Crystal & Symmetry & System & Method & Remark & Highest zone-center phonon frequency [cm⁻¹] & measured \\
\hline
L12 NbRh$_3$ & - & - & PBEsol & without LO-TO splitting & 221 & - \\
Co$_6$TaTi$_2$ & C222, no. 21 & - & EAM (force field) & without LO-TO splitting & 315 & - \\
HfN$_2$W & P-6m2, no. 187 & - & MACE-MPA-0 (machine-learned potential) & without LO-TO splitting & 431 & - \\
ISbZn$_2$ & P-6m2, no. 187 & - & PET-OMAD-S (machine-learned potential) & without LO-TO splitting & 153 & - \\
ClCuPSb & P3m1, no. 156 & - & PBE+D3(BJ) & without LO-TO splitting & 321 & - \\
rutile-type magnesium fluoride & - & - & PBE & without LO-TO splitting & 488 & highest zone-centre phonon 515 cm⁻¹ (polarized Raman scattering at room temperature) \\
N$_3$NbTa$_2$ & P-6, no. 174 & - & SevenNet-0 (machine-learned potential) & without LO-TO splitting & 603 & - \\
wurtzite indium phosphide & - & +2% axial strain in the [0001] direction & r²SCAN & without LO-TO splitting & 322 & unstrained InP (zinc blende (B3), F-43m): highest zone-centre phonon 306.9 cm⁻¹ (confocal micro-Raman) \\